Task: estimate the PBEsol result for CuZr [Pm-3m] (remark: without LO-TO splitting).
Answer: highest-frequency Γ mode without LO–TO splitting 160 1/cm

Task: estimate the LDA result for 2H-aluminum nitride ([0001] axis strained uniaxially by -0.8%) (remark: without LO-TO splitting).
Answer: highest-frequency Γ mode without LO–TO splitting 736 1/cm
Measurements on AlN (F-43m) find a highest zone-centre phonon of 646 cm⁻¹ (film, infrared spectroscopic ellipsometry).

Task: estimate the PET-OMat-S (machine-learned potential) result for zinc-blende HgSe [F-43m] (remark: without LO-TO splitting).
Answer: highest-frequency Γ mode without LO–TO splitting 114 1/cm
In the lab, it shows a highest zone-centre phonon of 132 cm⁻¹ (far-infrared reflectivity).

Q: What does GFN1-xTB (tight binding) give for lonsdaleite germanium ((10-10)-plane biaxial strain: -2.4%) (remark: without LO-TO splitting)?
A: The highest-frequency Γ mode without LO–TO splitting is 246 1/cm.
When unstrained Ge (4-layer polytype, P63/mmc) is measured, the highest zone-centre phonon is 299 cm⁻¹ (powder, Raman).

Task: estimate the PBEsol result for tetragonal barium titanate [P4mm, #99] (remark: doubtful; without LO-TO splitting).
Answer: highest-frequency Γ mode without LO–TO splitting 525 1/cm
Experiment gives BaTiO3 (P4mm) a highest zone-centre phonon of 515 cm⁻¹ (single crystal, Raman).

Task: estimate the SevenNet-0 (machine-learned potential) result for Ag3HBr2 [P-3m1] (remark: without LO-TO splitting).
Answer: highest-frequency Γ mode without LO–TO splitting 369 1/cm

Task: estimate the WC result for B1 silver bromide (remark: without LO-TO splitting).
Answer: highest-frequency Γ mode without LO–TO splitting 90 1/cm
Experimentally, it has a highest zone-centre phonon of 79 cm⁻¹ (290 K, far-infrared reflection).

Task: estimate the PBE result for AlYN2 [P4/mmm, #123] (remark: without LO-TO splitting).
Answer: highest-frequency Γ mode without LO–TO splitting 593 1/cm

Q: What does SevenNet-l3i5 (machine-learned potential) give for HfAl2BaO6 [R32, #155] (remark: without LO-TO splitting)?
A: The highest-frequency Γ mode without LO–TO splitting is 723 1/cm.

Q: What does MACE-MPA-0 (machine-learned potential) give for Cd2SSe [P4/mmm] (remark: without LO-TO splitting)?
A: The highest-frequency Γ mode without LO–TO splitting is 188 1/cm.

Task: estimate the PBE result for niobium carbide [P-6m2, #187] (remark: without LO-TO splitting).
Answer: highest-frequency Γ mode without LO–TO splitting 484 1/cm
Experiment gives NbC (Fm-3m) a zone-centre TO phonon of 17 THz (zone-centre optical mode, TO and LO not distinguished).

Q: What does LDA give for Zr2Au [I4/mmm, #139] (remark: without LO-TO splitting)?
A: The highest-frequency Γ mode without LO–TO splitting is 215 1/cm.

Q: What does PBEsol give for Al2LuLaO6 [I-42m, #121] (remark: without LO-TO splitting)?
A: The highest-frequency Γ mode without LO–TO splitting is 765 1/cm.

Q: What does PBE give for rock-salt magnesium oxide ([110] axis strained uniaxially by -0.75%) (remark: without LO-TO splitting)?
A: The highest-frequency Γ mode without LO–TO splitting is 384 1/cm.
In experiments on unstrained MgO (rocksalt, Fm-3m), the highest zone-centre phonon is 401 cm⁻¹ (powder, IR absorption).

Task: estimate the SevenNet-l3i5 (machine-learned potential) result for SnZrSr2O6 [P4/mbm, #127] (remark: without LO-TO splitting).
Answer: highest-frequency Γ mode without LO–TO splitting 780 1/cm

Q: What does bond-order (force field) give for wurtzite cadmium selenide [P63mc, #186] ((0001)-plane biaxial strain: +1.6%) (remark: without LO-TO splitting)?
A: The highest-frequency Γ mode without LO–TO splitting is 223 1/cm.

Task: estimate the PET-OMat-S (machine-learned potential) result for Li3Mg5 [P3m1] (remark: without LO-TO splitting).
Answer: highest-frequency Γ mode without LO–TO splitting 321 1/cm

Task: estimate the CHGNet 0.3.0 (machine-learned potential) result for ZnCdMgO3 [P3m1, #156] (remark: without LO-TO splitting).
Answer: highest-frequency Γ mode without LO–TO splitting 503 1/cm

Task: estimate the r2SCAN+rVV10 result for PdCu3 [Pm-3m] (on the lattice of PdAu3) (remark: without LO-TO splitting).
Answer: highest-frequency Γ mode without LO–TO splitting 87 1/cm

Task: estimate the PBEsol result for cubic copper nitride ([001] axis strained by -3.6%, remaining dimensions unchanged) (remark: without LO-TO splitting).
Answer: highest-frequency Γ mode without LO–TO splitting 832 1/cm
Experiment gives Cu3N (cubic anti-ReO3, Pm-3m) a highest zone-centre phonon of 629.1 cm⁻¹ (film, FTIR reflectivity and transmissivity).

Q: What does r2SCAN give for ordered In0.5Ga0.5P [P3m1, #156] ((0001)-plane biaxial strain: -3%) (remark: without LO-TO splitting)?
A: The highest-frequency Γ mode without LO–TO splitting is 386 1/cm.
Experimentally, unstrained In0.5Ga0.5P (alloy, F-43m) has a highest zone-centre phonon of 372 cm⁻¹ (infrared transmission).

Q: What does PBE give for magnesite (MgCO3) [R-3c] (remark: without LO-TO splitting)?
A: The highest-frequency Γ mode without LO–TO splitting is 1416 1/cm.
Measurements on MgCO3 (R-3c) find a highest zone-centre phonon of 1446 cm⁻¹ (single crystal, Raman).

Task: estimate the SevenNet-l3i5 (machine-learned potential) result for Zr3TiO6S2 [Pm] (remark: without LO-TO splitting).
Answer: highest-frequency Γ mode without LO–TO splitting 706 1/cm

Q: What does MACE-MPA-0 (machine-learned potential) give for ordered AgCuCl1.5Br0.5 [Pmm2, #25] (remark: without LO-TO splitting)?
A: The highest-frequency Γ mode without LO–TO splitting is 181 1/cm.

Task: estimate the PET-OMat-S (machine-learned potential) result for Si5C3 [P-43m, #215] (remark: without LO-TO splitting).
Answer: highest-frequency Γ mode without LO–TO splitting 682 1/cm

Task: estimate the r2SCAN result for TiSiC2 [R3m, #160] (remark: without LO-TO splitting).
Answer: highest-frequency Γ mode without LO–TO splitting 769 1/cm

Task: estimate the MACE-MPA-0 (machine-learned potential) result for Pb2SbNbO6 [P4/mmm, #123] (remark: without LO-TO splitting).
Answer: highest-frequency Γ mode without LO–TO splitting 543 1/cm

Q: What does PBE give for a sheet of germanium selenide (uniaxial strain εxx = +2.25%, x ∥ shortest lattice vector) (remark: without LO-TO splitting)?
A: The highest-frequency Γ mode without LO–TO splitting is 234 1/cm.

Q: What does PET-OMat-S (machine-learned potential) give for CsCl-type RuTi ([110] axis strained uniaxially by -1.2%) (remark: without LO-TO splitting)?
A: The highest-frequency Γ mode without LO–TO splitting is 221 1/cm.

Q: What does PET-OMat-S (machine-learned potential) give for a sheet of antimony trisulfide (-0.5% in-plane biaxial strain) (remark: without LO-TO splitting)?
A: The highest-frequency Γ mode without LO–TO splitting is 284 1/cm.

Q: What does SevenNet-l3i5+D3(BJ) (machine-learned potential) give for AlIn2Sc3N6 [Cm, #8] (remark: without LO-TO splitting)?
A: The highest-frequency Γ mode without LO–TO splitting is 646 1/cm.

Q: What does PBEsol give for strontium disilicide [P4132, #213] ((001)-plane biaxial strain: +2.25%) (remark: without LO-TO splitting)?
A: The highest-frequency Γ mode without LO–TO splitting is 414 1/cm.